Calculated properties

PBEsol run on InSnCu2 (P-6m2), 3 + 3 superlattice finished: enthalpy of formation = -0.02 eV/atom
r²SCAN run on Sc₄ZrTiO₂ (P6̄m2), 1/1 superlattice finished: volumetric mass density = 4.345 g/cm^3, mean nearest-neighbor separation = 2.462 angstrom, a = 3.163 angstrom, c-axis lattice parameter = 15.48 angstrom, average bond length from Zr to its 12 closest atoms = 3.198 angstrom, average bond length from Ti to its 12 closest atoms = 3.099 angstrom
PBEsol run on SmSc₂Pd₃ (P4/mmm) finished: N(E) within ~0.4 eV of EF = 1.886 states/eV per atom, degree of spin polarisation around EF = 68.09 %, largest atomic spin magnetic moment = 5.493 μ_B
WC run on Pt₄Ag₂InGa (P4/mmm), 1/1 superlattice (remark: doubtful: it includes the strain energy of another functional's geometry) finished: enthalpy of formation = -0.32 eV/atom
WC run on SrCaNi₂Sn₂Ge₄ (Amm2), 1/1 superlattice finished: N(E) within ~0.4 eV of EF = 0.370 states/eV per atom
HSE06 run on MgZnS₂ (P3m1), 1/1 superlattice finished: electron effective mass m* = 0.22 m0
HSE12 run on CoPdSi₂ (P2₁/m), 1/1 superlattice finished: N(E) within ~0.4 eV of EF = 0.119 states/eV per atom
r²SCAN+D3(BJ)-ATM+SOC run on A15 W3Si (Pm-3n) finished: N(E) within ~0.4 eV of EF = 0.417 states/eV per atom
MACE-MPA-0 (machine-learned potential) run on Nb₂Co₂In (P4/mbm) finished: volume = 15.4 Å^3/atom
r²SCAN run on Zr₆SnPb (P6̄m2), 1/1 superlattice finished: volume = 22.6 Å^3/atom
r²SCAN run on Ba2Au2GaSn (P21/c), 2 + 2 superlattice finished: average bond length from Sn to its 4 closest atoms = 2.939 angstrom, average bond length from Ga to its 4 closest atoms = 2.834 angstrom
PBEsol run on IrCo₄ (C2/m) finished: N(E) within ~0.4 eV of EF = 1.425 states/eV per atom, degree of spin polarisation around EF = -23.62 %, largest atomic spin magnetic moment = 1.506 μ_B
r²SCAN run on Ag₂AlGaO₄ (P3̄m1), 3/3 superlattice finished: hole effective mass (harmonic mean over directions) = 1.041 m0
r²SCAN run on Ta₂Rh₂CuAu (P4mm), 2/2 superlattice finished: volumetric mass density = 14.78 g/cm^3, mean nearest-neighbor separation = 2.676 angstrom, a = 3.324 angstrom, c-axis lattice parameter = 16.85 angstrom, average bond length from Au to its 10 closest atoms = 2.828 angstrom, average bond length from Cu to its 10 closest atoms = 2.709 angstrom
SCAN run on Hf₂NiCu₃Al₂ (P3m1) finished: N(E) within ~0.4 eV of EF = 0.397 states/eV per atom
mBJ run on wurtzite-derived Zn₂PN₃ finished: theoretical E_gap = 3.83 eV; vs measured: band gap = 4.2 eV (powder, N K-edge X-ray emission and absorption spectroscopy)
rVV10 run on Nb₂S (P4/nmm) finished: enthalpy of formation = -0.71 eV/atom
HSE06 run on Pt2Mo-type MoNi₂ finished: θD from the mean sound velocity = 483.7 K
HSE06 run on HfFeIrAl (F4̄3m) finished: volumetric mass density = 13.05 g/cm^3, mean nearest-neighbor separation = 2.656 angstrom, a = 6.134 angstrom, average bond length from Al to its 8 closest atoms = 2.656 angstrom
PET-OMat-S (machine-learned potential) run on Mg2TiNb2In (Amm2), 1 + 1 superlattice finished: volume = 19.3 Å^3/atom
r²SCAN run on Ga₄P₂SbAs (Cm), 1/1 superlattice finished: electron effective mass m* = 0.09 m0
PBEsol+DMFT run on Sc₂Ti₂GaGe (P4/nmm), 2/2 superlattice finished: maximum long-time d-shell magnetic moment in the paramagnetic phase = 0.331 μ_B, highest instantaneous on-site magnetic moment of the d electrons = 1.674 μ_B, quasiparticle mass enhancement factor m*/mb = 1.247
r²SCAN run on titanium disulphide (I4̄2d) finished: theoretical E_gap = 1.72 eV; vs measured: TiS2 (CdI2 type, P-3m1): band gap = 0.3 eV (single crystal)
sX-LDA run on Te2As2S, sheet finished: theoretical E_gap = 1.12 eV